ScAgCuIn in F4̄3m, (001) biaxial strain, ε = +2% | HSE06 hybrid DFT | calculated electronic band gap 0.0 eV
AlB₄As₅ in R3m | HSE06 hybrid DFT | calculated electronic band gap 0.6 eV
BaGeF₆ in R3̄m, at the lattice parameters of BaSiF₆ | vdW-DF2 | calculated electronic band gap 5.2 eV
Ca5Se4Te in I4/m, -3% biaxial strain in the (001) plane | GGA-PBEsol | calculated electronic band gap 1.6 eV
RuCu₃Al₄ in P4/mmm | HISS | calculated electronic band gap 0.0 eV
Mg₂CdZnO₄ in P4̄m2 | HSE06 hybrid DFT | calculated electronic band gap 2.9 eV
In₃GaAl₂N₆ in P3m1, (0001) biaxial strain, ε∥ = +2.4%, ε⊥ = 0 | HSE06 hybrid DFT | calculated electronic band gap 1.6 eV
stannite-type Cu₂CdSnSe₄ | HISS | calculated electronic band gap 1.0 eV; vs measured: band gap = 0.89 eV
H₂SO₄ in C2/c | r2SCAN+D3(BJ) | calculated electronic band gap 7.1 eV
TiIr in Cmmm, (001) biaxial strain, ε = -0.75% | HSE06 hybrid DFT | calculated electronic band gap 0.0 eV; vs measured: unstrained TiIr (phase not stated): band gap = 0 eV (a metal, no gap)
MgScAlO₄ in Imma | HSE06 hybrid DFT | calculated electronic band gap 5.9 eV
HfGeO₄ in C222₁ | B3LYP | calculated electronic band gap 6.4 eV
Ta₃Ga₂B₂ in Immm | r2SCAN meta-GGA | calculated electronic band gap 0.0 eV
AlPO₄ in Cmmm | r2SCAN meta-GGA | calculated electronic band gap 4.0 eV; vs measured: AlPO4 (phase not stated): optical gap = 8.1 eV
Sn₂TiS₆ in C2/m | vdW-DF2 (remark: doubtful: the gap is so narrow that the bands may be crossed or inverted) | calculated electronic band gap 0.1 eV
B₂AsSb in R3m, -3% axial strain in the [11̄00] direction | HSE06 hybrid DFT | calculated electronic band gap 0.8 eV
Ca₂PtAu in Amm2 | HSEsol+SOC | calculated electronic band gap 0.0 eV
Cs₂Sb₂STe₃ in P1 | PBE0-1/3 | calculated electronic band gap 3.0 eV
Ba₃Sc₄O₉ in R3̄m | B3PW91 | calculated electronic band gap 5.3 eV
Mg3HgS4 in P-43m, at 1 GPa | GGA-PBEsol | calculated electronic band gap 2.0 eV
Sc₂SbSe in P4/mmm, at the lattice parameters of Sc₂AsSe | DFT-LDA | calculated electronic band gap 0.0 eV
Zn4As2IBr in I-4, -0.8% biaxial strain in the (100) plane | HSE06 hybrid DFT | calculated electronic band gap 2.2 eV
RbN₃ in I4/mcm, at the lattice parameters of KN₃ | DFT-LDA | calculated electronic band gap 4.2 eV
In₂O₃ in Pbcn, (001) biaxial strain, ε∥ = +4.5%, ε⊥ = 0 | PBE0 | calculated electronic band gap 2.5 eV; vs measured: unstrained In2O3 (bixbyite, Ia-3): optical gap = 3.71 eV
Cs2K2Cd4AsP3 in Cm | HSE06 hybrid DFT | calculated electronic band gap 0.8 eV
scrutinyite (PbO₂), +1% axial strain in the [100] direction | r2SCAN meta-GGA | calculated electronic band gap 0.0 eV; vs measured: unstrained PbO2 (β, P42/mnm): optical gap = 1.7 eV
SnZrCl₆ in R3̄, at the lattice parameters of SnZrBr₆ | HSE06 hybrid DFT | calculated electronic band gap 3.4 eV
CoNiW₂As₄ in P3̄m1, at the lattice parameters of CoNiW₂P₄ | GGA-PBEsol | calculated electronic band gap 0.0 eV
InSb-IV in Cmcm, -1.2% axial strain in the [001] direction | HSE06 hybrid DFT | calculated electronic band gap 0.0 eV; vs measured: unstrained InSb (zincblende, F-43m): band gap = 0.17 eV (300 K)
PbSnTe₂ in R3m, under uniaxial strain of +2.4% in the [11̄00] direction, other dimensions fixed | r2SCAN meta-GGA | calculated electronic band gap 0.6 eV
GaAl₂N₃ in Imm2 | HSE06 hybrid DFT | calculated electronic band gap 4.5 eV; vs measured: GaAl2N3 (alloy, P63mc): band gap = 4.87 eV (film, optical transmittance and reflectance)
CuSnF₆ in P1̄, -4.5% axial strain in the [010] direction | PBEsol+DMFT | calculated electronic band gap 5.9 eV